| Formula | Space group | Theory | Result | measured |
|---|---|---|---|---|
| monoclinic Ag2 S3 Te1 | Cc | r2SCAN | modulus of rigidity (G) 12 GPa; Young's modulus E 31 GPa | - |
| orthorhombic Cs1 Cu1 S4 Y2 | Cmcm | an optimally tuned hybrid with spin-orbit coupling | calculated electronic band gap 2.6 eV | - |
| Eu2IrGa3 | P63/mmc | r2SCAN | volume per atom 20 Å3/atom | volume 20.23 Å³/atom (293 K, diffraction) |
| tetragonal Ag2 Ge1 Te4 Zn1 | I-4 | HSE06 | volume per atom 31 Å3/atom | - |
| CaAl2O4 | P21/m | the RPA on formation and cohesion (on r²SCAN's orbitals) | ΔEf^RPA -3.40 eV/atom; cohesive energy in the random-phase approximation 5.95 eV/atom | CaAl2O4 (monoclinic, P21/c): formation enthalpy -2323 kJ/mol, or -3.439 eV/atom |
| trigonal Al6 Ge1 W1 | P312 | r2SCAN | volume per atom 16 Å3/atom | - |
| orthorhombic Hf8 Mn1 Te6 | Pmmn | r²SCAN+rVV10 | modulus of rigidity (G) 41.7 GPa; Young's modulus E 104 GPa | - |
| monoclinic As1 Cu3 S2 Se2 | C2 | r2SCAN | calculated density 5.14 g/cm^3; formation energy ΔEcp relative to the most competing phases 24 meV atom⁻¹; energy of cohesion 3.42 eV/atom | - |